Compound & Symmetry & System & Functional & Computed E_gap [eV] & measured \\
\hline
monoclinic SnPtS4 & P2/m & - & GW (G₀W₀@PBE) & 1.54 & - \\
monoclinic BiGa2AlP4 & Pm & - & DFT (PBE) & 0.00 & - \\
orthorhombic ordered Ga0.75Al0.25As & Amm2 & +4.5% shear strain between [100] and [010] & GLLB-SC & 1.05 & Ga0.75Al0.25As (alloy, F-43m): band gap = 1.81 eV (film, 300 K, direct, reflectivity) \\
tetragonal Li2TaNbO6 & P4/m & - & GW (G₀W₀@PBE) & 3.08 & - \\
rock-salt AgBr & Fm-3m & - & GW (G₀W₀@LDA) & 1.89 & band gap = 2.69 eV (an indirect gap, at 4.2 K, by optical absorption, on a pure crystal) \\
H2CdO2 & P-3m1 & -2.4% biaxial strain in the (0001) plane & HSE06@PBE & 3.34 & H2CdO2 (P-3m1): band gap = 4.45 eV (nanostructure, 40 nm, optical absorption) \\
rhombohedral Zr2Nb3N5 & R-3m & - & r2SCAN+D3(BJ)-ATM & 0.00 & - \\
orthorhombic GeSi5 & Imm2 & - & DFT (r2SCAN) & 0.76 & - \\